Computed values

1. trigonal MgMn3S4 (P-3m1), under 1.5 GPa: DFT (PBE) magnetic moment 0.6 μB/atom
2. cubic PtFe (Pm-3m), using the CoFe cell parameters: RPBE+SOC magnetic moment 1.4 μB/atom [measured: unstrained PtFe (P4/mmm): saturation moment per atom 1.7 μB (magnetization)]
3. orthorhombic MnAs (Pnma): DFT (PBEsol) magnetic moment 0.8 μB/atom [measured: MnAs (phase not stated): saturation moment per atom 1.7 μB (low-temperature saturation value)]
4. ilmenite-type MnSnO3 (R-3), -1.5% isotropic strain within the (0001) plane: LDA+U magnetic moment 0.0 μB/atom
5. trigonal Ba2TiVS6 (P-3m1), (0001)-plane biaxial strain: +2%, cell clamped out of plane: DFT (PBE) magnetic moment 0.0 μB/atom
6. hexagonal NiCu (P-6m2): DFT (PBEsol) magnetic moment 0.1 μB/atom
7. CrNbTe4, freestanding sheet: HSE03 magnetic moment 0.5 μB/atom
8. tetragonal Na2BaV4O12 (P4/mmm): DFT (r2SCAN) magnetic moment 0.0 μB/atom
9. hexagonal PdFe2Co (P-6m2): revTPSS magnetic moment 1.9 μB/atom
10. hexagonal Mn4InO8 (P63mc): PBE+U magnetic moment 1.2 μB/atom
11. tetragonal Ca3V2O5F2 (I4/mmm): DFT (r2SCAN) magnetic moment 0.0 μB/atom
12. orthorhombic MnFePd2 (Pmmm), using the MnFeNi2 cell parameters: DFT (PBE) magnetic moment 1.7 μB/atom
13. CsCl-type CoHf: SCAN magnetic moment 0.5 μB/atom
14. monoclinic CoAgCu2 (P2): DFT (PBE) magnetic moment 0.4 μB/atom
15. cubic MnFeNi6 (Fm-3m): DFT (PBEsol) magnetic moment 1.2 μB/atom
16. Mn2Fe3Ni7 (Fmmm), -1% biaxial strain in the (001) plane: DFT (r2SCAN) magnetic moment 1.7 μB/atom